Calculated properties

GeC₃O₈ (C2, No. 5), biaxial ε_∥ = +3%, (001) plane
functional: PBEsol
mean electron effective mass: 0.88 electron masses

rhombohedral LiNbO₃ (R3c, No. 161), uniaxial [112̄0] strain of +0.8%
functional: PBE
volume: 10.9 Å³ per atom
experiment: unstrained LiNbO3 (R3c): volume = 10.61 Å³/atom (293 K, diffraction)

SnAl2HfO6 (P4/mmm)
functional: PBE
bulk modulus: 192 GPa

LiCrS₂ (C2/m, No. 12)
functional: PBEsol
computed band gap: 0.78 eV

paraelectric LiTaO₃
functional: PBEsol
volume: 10.6 Å³ per atom
experiment: LiTaO3 (R3c): volume = 10.57 Å³/atom (293 K, diffraction)

GeBi₄Te₇ (P3̄m1, No. 164), biaxial ε_∥ = +3%, (0001) plane
functional: vdW-DF-cx
volume: 34.2 Å³ per atom

Si₃H (P3̄m1, No. 164), biaxial ε_∥ = -2%, (0001) plane
functional: PBEsol0
computed smallest direct gap: 3.173 eV

Sb2B3N5 (R3m), +2% uniaxial strain along [0001], other dimensions held
functional: LAK
density of states within about 0.2 eV of the Fermi level: 0.301 states/eV per atom

In₂Ga₃AlSb₆ (P3m1, No. 156)
functional: PET-MAD-S 1.6 (machine-learned potential)
bulk modulus: 46 GPa

RbKHgO₂ (I4mm, No. 107), +2.4% strain along the [001] axis, no transverse cell relaxation
functional: PBE
energy relative to the unstrained cell: 2.638 meV/atom
uniaxial stress, positive in tension: 1.520 GPa

Li₂TaAsO₆ (R3, No. 146)
functional: PBE
elastic constant C13: 96.79 GPa
elastic constant C33: 303.4 GPa
elastic constant C44: 126.2 GPa
Poisson's ratio (Hill average): 0.200
longitudinal speed of sound in a polycrystal: 6.966 km/s
transverse speed of sound in a polycrystal: 4.266 km/s

Hf3SnO8 (P-4m2), at 12 GPa
functional: PBEsol
remark: doubtful
hole mass (harmonic mean over directions): 1.429 m_e

SnO (Pmn2₁, No. 31), +0.75% [001]/[100] shear strain
functional: PBE+D3(BJ)
lowest optical phonon at the zone centre (negative if imaginary): 95.73 cm⁻¹
mean electronic relative permittivity: 7.474
long-wavelength refractive index (mean over directions): 2.734
experiment: unstrained SnO (P4/nmm): refractive index = 2.78 (at 589 nm)

RbScRu₂O₆ (I4̄2m, No. 121)
functional: SevenNet-l3i5 (machine-learned potential)
lowest optical phonon at the zone centre (negative if imaginary): -173.9 cm⁻¹

Zn2Cd4SeTe5 (Pmm2), +2.4% biaxial strain in the (010) plane
functional: r2SCAN
mean electron effective mass: 0.09 electron masses

Mo₉PtNiCu (P4mm, No. 99), biaxial ε_∥ = +0.8%, (001) plane
functional: PBE
density of states within about 0.4 eV of the Fermi level: 0.765 states/eV per atom

TaWO₄ (Cmmm, No. 65)
functional: r2SCAN
density of states within about 0.2 eV of the Fermi level: 0.401 states/eV per atom

MgZn₅O₆ (Cm, No. 8)
functional: MACE-MPA-0+D3(BJ) (machine-learned potential)
lowest optical phonon at the zone centre (negative if imaginary): 77.46 cm⁻¹

BaYAs (I4/mmm)
functional: SevenNet-l3i5 (machine-learned potential)
shear modulus (Hill average): 22.27 GPa
Young's modulus (Hill average): 58.13 GPa
elastic constant C11: 79.02 GPa
elastic constant C12: 39.00 GPa
elastic constant C13: 29.17 GPa
elastic constant C33: 94.60 GPa

TiTaRuCo (P4mm, No. 99)
functional: SCAN
density of states within about 0.2 eV of the Fermi level: 0.483 states/eV per atom
mean Fermi velocity: 3.523 10⁵ m/s
spin polarisation near the Fermi level: 43.50 %
largest spin moment on one atom: 1.595 μB

In4AsN3 (P-43m)
functional: PBE
Vickers hardness (empirical estimate): 5.662 GPa
longitudinal speed of sound in a polycrystal: 4.750 km/s
transverse speed of sound in a polycrystal: 2.439 km/s
elastic Debye temperature: 304.9 K

BaZrO₂I₂ (P4mm, No. 99)
functional: PBE+D3(BJ)
remark: without LO-TO splitting
highest zone-center phonon frequency: 473 cm⁻¹

Cs₂Sn₂Cl₃Br₃ (P4mm, No. 99)
functional: r2SCAN
hole mass (harmonic mean over directions): 0.146 m_e

Heusler Ni₂MnSn
functional: LDA
net magnetic moment: 0.94 μB per atom
experiment: saturation moment per atom = 1.05 μB (L2_1 Heusler)